Simulation summary

Task: estimate the MACE-MPA-0 (machine-learned potential) result for Y2PBr2Cl [P4/mmm].
Answer: K_0 49 GPa

Task: estimate the r2SCAN result for the neutral Nb vacancy in NbZrN2 [No. 187] (36-atom simulation cell, with respect to the elemental phases).
Answer: defect formation energy 3.37 eV

Task: estimate the SevenNet-l3i5+D3(BJ) (machine-learned potential) result for a neutral Sc vacancy (site 2 of 2) in Sc2GaAlO6 [R3] (40-atom cell, from the pure elements).
Answer: defect formation energy 11.76 eV

Q: What does LDA give for a sheet of Bi2Sb4Te9 [C2/m] (2 layers)?
A: The CBM depth below vacuum is 4.61 eV.

Q: What does PBE give for Ga5SbP3As [No. 1]?
A: The mean interatomic distance between antimony and its 4 nearest neighbouring atoms is 2.635 Å.

Q: What does r2SCAN give for the (111) surface of vacancy-ordered double perovskite Rb2SnBr6 [Fm-3m] (12.3 Å film)?
A: The γ_surf is 0.07 J m⁻².

Q: What does MACE-MPA-0 (machine-learned potential) give for Li8SeS3 [No. 221]?
A: The K_0 is 36 GPa.

Task: estimate the LDA result for Ti3HfN4 [No. 221].
Answer: DOS within ~0.4 eV of E_F 0.416 states/eV per atom

Q: What does HSE06@PBE give for a Sn substitutional on Ge (next to 3 S) in Ge2SSe [No. 31] (1 in every 16 substituted)?
A: The calculated largest E_g near the Fermi energy is 1.368 eV and the calculated HOMO-LUMO energy gap ΔE_HL is 1.368 eV.
In the lab, undoped Ge2SSe (alloy, Pnma) shows a band gap of 1.38 eV (polarised absorption and photoreflectance).

Q: What does r2SCAN give for RuIr2NiSi8 [Pmmm]?
A: The formation energy is -0.43 eV atom⁻¹.

Q: What does AM05 give for the (11-20) surface of RbLi4La [P6/mmm] (7.8 Å film)?
A: The γ_surf is 0.35 J m⁻².

Task: estimate the PBE result for a neutral Li interstitial in PtLiF6 [No. 148] (32-atom simulation cell, with respect to the elemental phases).
Answer: defect formation energy -5.38 eV

Q: What does r²SCAN+D3(BJ) give for Pt2SSe3 [No. 8]?
A: The average interlayer spacing is 5.220 Å.

Task: estimate the LDA result for the (111) surface of ferrite (iron) (t_film = 6.5 Å).
Answer: work function Φ 3.89 eV
Measurements on it find a work function of 4.3 eV (single crystal, (111) face).

Q: What does PBE give for the (001) surface of bismuth disulfide [No. 12] (t_film = 4.4 Å)?
A: The calculated band gap is 1.46 eV.
In the lab, bulk BiS2 (C2/m) shows an optical gap of 1.1 eV (at an unstated temperature, by UV-Vis-NIR spectroscopy).

Task: estimate the PBE result for InAl3PAs2Sb [No. 25].
Answer: density 4.012 g/cc, average nearest-neighbor distance 2.479 Å, cell length a 4.184 Å, b lattice parameter 8.343 Å, lattice parameter c 5.907 Å and mean interatomic distance between indium and its 4 nearest neighbouring atoms 2.633 Å